olivine-type NaGdGeO4 was studied in r2SCAN, where its effective electron mass in the a direction equals 0.47 m0, its effective electron mass in the c direction equals 0.48 m0 and its electron effective mass along b equals 0.51 m0. Sc6GeS5 (space group C2/m) was studied in r2SCAN, where its shear modulus μ equals 61.8 GPa, its tensile modulus equals 153 GPa, its Poisson's coefficient ν equals 0.24, its crystal density equals 3.81 g/cm³, its bulk modulus equals 98.8 GPa and its universal anisotropy index A^U equals 0.77. Within HSE06, KTiCl3 (space group P1) is found to have a computed direct gap Eg^dir of 2.41 eV. SnSe (space group I4mm) was studied in r²SCAN+rVV10, where its minimum Sn–Se interatomic distance equals 2.87 Å. Within r²SCAN+rVV10, Rb2Cu2ZrTe4 (space group C222) is found to have an energy above the hull (EAH) of 0.0 meV per atom, an energy of cohesion of 3.75 eV/atom, a crystal density of 5.32 g/cm³ and a spin-orbit-corrected formation energy per atom of -0.869 eV/atom. Within r2SCAN, ScCu6Au6 (space group Immm) is found to have a density of states at the Fermi level with spin-orbit coupling of 0.37 per eV per atom. Within r2SCAN, Zr2V3Si (space group P6_3/mmc) is found to have an avg. Bader charge (Zr) of 1.13 e, an avg. Bader charge (V) of -0.19 e and an avg. Bader charge (Si) of -1.68 e. BaAg2SnTeS3 (space group P1) was studied in HSE06, where its computed direct gap Eg^dir equals 1.48 eV, its computed band gap including spin-orbit coupling equals 1.31 eV and its computed smallest direct gap including spin–orbit coupling (SOC) equals 1.47 eV. Within r²SCAN+rVV10, Na2SrPuBr8 (space group P2/m) is found to have a separation of the two highest valence bands in the VBM spin channel of 0.00 eV. Within r2SCAN, Hf3NbC4 (space group R-3m) is found to have an elastic stiffness C11 of 533 GPa, an elastic stiffness C12 of 123 GPa, an elastic stiffness C13 of 132 GPa, an elastic stiffness C33 of 524 GPa, an elastic stiffness C44 of 213 GPa and an elastic stiffness C14 of -13.3 GPa. BaAl2O(BO3)2 (space group R32) was studied in HSE06, where its computed band-gap energy equals 6.39 eV. As measured, it has an optical gap of 6.19 eV. BaMnPuSe4 (space group P2_1/m) was studied in r²SCAN+rVV10, where its minimum Mn–Se interatomic distance equals 2.42 Å, its minimum Pu–Se interatomic distance equals 2.95 Å and its minimum Ba–Se interatomic distance equals 3.21 Å. Within r²SCAN+rVV10, potassium hexabromostannate (space group P2_1/c) is found to have an atomic volume of 32.0 A^3/atom. Fr2RbVF6 (space group R-3m) was studied in r²SCAN+U shifted to the HSE06 gap, where its RI (long-wavelength limit) equals 1.54, its high-frequency dielectric constant ε∞ equals 2.37, its refractive index at 589 nm equals 1.55, its reciprocal dispersive power equals 82, its direct absorption onset at α = 1 μm⁻¹ equals 7.28 eV and its computed absorption onset energy minus bandgap equals 3.58 eV. Within r2SCAN, Zr2VNi (space group P4/mmm) is found to have a mean atoms-in-molecules (AIM) basin volume for Zr of 16.3 Å3, a mean atoms-in-molecules (AIM) basin volume for V of 18.6 Å3 and a mean atoms-in-molecules (AIM) basin volume for Ni of 19.4 Å3. Na2LiMnBr6 (space group P1) was studied in HSE06, where its computed direct gap Eg^dir equals 1.14 eV.